Simulation summary

| crystal | space group | case | functional | volume [Å³/atom] | experimental value |
|---|---|---|---|---|---|
| MoTiSiGe3 | C2 | -0.75% biaxial strain in the (010) plane | optB88-vdW | 15.7 | - |
| ZnSiN2 | R3m | at 9 GPa | r²SCAN | 10.0 | - |
| Cd2AgZn | No. 99 | - | LDA | 16.6 | - |
| Sc3Cu3SiGe2 | P-62m | - | optPBE-vdW | 16.3 | - |
| BaBiO2Cl | Cmcm | - | PBEsol | 21.4 | - |
| VSnS2Se2 | No. 6 | 6 GPa | rVV10 | 20.3 | - |
| Rb2AuCuSe2 | No. 12 | uniaxial [001] strain of +1% | LDA | 31.2 | - |
| Ge3Se4O2 | No. 1 | (010) plane strained biaxially by -2.4% | PET-OMAD-S (machine-learned potential) | 22.0 | - |
| TaZrVN3 | No. 174 | - | r²SCAN | 11.0 | - |
| α-tantalum hemicarbide | - | - | PET-MAD-S 1.6 (machine-learned potential) | 13.8 | volume 13.77 Å³/atom (293 K, diffraction) |
| InTi2Mo | No. 123 | - | WC | 17.0 | - |
| BaCdSn | No. 186 | - | vdW-DF-cx | 31.1 | - |
| CdHg2SeTe2 | No. 119 | - | PBEsol | 32.6 | - |
| gahnite (zinc aluminate) | - | - | PBEsol | 9.5 | volume 9.46 Å³/atom (diffraction) |
| HfZr2Pd | No. 123 | - | BEEF-vdW | 20.8 | - |
| HfZrBr5Cl | No. 8 | - | HSE06+D3(BJ) | 28.8 | - |
| Na2HgTe2 | P21/m | - | HSE06 | 28.7 | - |
| titanium trisulfide (TiS3) | No. 63 | (010) plane strained biaxially by +1.5% | PET-MAD-S 1.6+D3(BJ) (machine-learned potential) | 19.0 | unstrained TiS3 (P21/m): volume 18.12 Å³/atom (293 K, diffraction) |
| ScAg2Ga | P4/mmm | - | PET-OMAD-S (machine-learned potential) | 18.0 | - |
| AlBNP | No. 25 | - | r²SCAN | 11.2 | - |
| TaRh2 | Cmcm | -2.4% biaxial strain in the (010) plane | r2SCAN+SOC | 14.7 | - |
| InSbTe3 | R3m | - | r2SCAN+D4 | 32.4 | - |
| TaAl2W3 | No. 123 | - | TPSS | 15.8 | - |
| Rb2KTlBr4 | No. 10 | - | r²SCAN | 39.1 | - |